{"formula": "MgGa5", "sg": "R32", "xc": "PET-OMAD-S (machine-learned potential)", "volume [Å³/atom]": 18}
{"formula": "InZn2", "sg": "R-3m", "xc": "r2SCAN+SOC", "volume [Å³/atom]": 21}
{"formula": "CuAl2-type In2Cu", "sg": "I4/mcm", "xc": "PET-OMAD-S (machine-learned potential)", "volume [Å³/atom]": 19}
{"formula": "InPd", "sg": "P6_3/mmc", "xc": "optB88-vdW", "volume [Å³/atom]": 21}
{"formula": "palladium (Pd)", "case": "+0.8% uniaxial strain along [111]", "measured": "unstrained Pd (Fm-3m): volume 14.75 Å³/atom (diffraction)", "xc": "BLYP", "volume [Å³/atom]": 16}
{"formula": "PdSn2", "sg": "Fm-3m", "case": "+3% uniaxial strain along [001]", "measured": "unstrained PdSn2 (I41/acd): volume 21.37 Å³/atom (diffraction)", "xc": "HSE06", "remark": "doubtful: the k-mesh, or the interpolation on it, may be too coarse", "volume [Å³/atom]": 23}
{"formula": "NaCrTiS4", "sg": "Cm", "xc": "r2SCAN", "volume [Å³/atom]": 20}
{"formula": "NbNi2", "sg": "P6/mmm", "xc": "LAK", "volume [Å³/atom]": 13}